compound	space group	case	functional	remark	volume [Å³ per atom]	experimental value
NbMoCo	Ima2	-	DFT (LDA)	-	14.1	-
Ba3MgNb2O9 (barium magnesium niobate)	P-3m1, No. 164	at 5 GPa	DFT-PBEsol	-	13.1	Ba3MgNb2O9 (P-3m1) at ambient pressure: volume 13.65 Å³/atom (diffraction)
Pb2HfSnO6	P4/mmm, No. 123	-	DFT-PBE	-	14.4	-
AlCl3 (aluminum chloride)	C2/m, No. 12	-	PET-MAD-S 1.6+D3(BJ) (machine-learned potential)	-	22.1	volume 22.09 Å³/atom (diffraction)
sulvanite-type Cu3TaS4	P-43m	-	DFT-PBE	-	21.4	-
MgSnO2	P3m1, No. 156	-	MACE-MPA-0 (machine-learned potential)	doubtful: it relaxed to a cell whose proportions differ from the given one's by over 8%	17.5	-
Ti2NbN3	P-3m1	-1.2% biaxial strain in the (0001) plane	DFT-PBE	-	9.9	-
ilmenite-type manganese metastannate	R-3, No. 148	-	rigid-ion Morse (force field)	-	12.2	volume 12.02 Å³/atom (diffraction)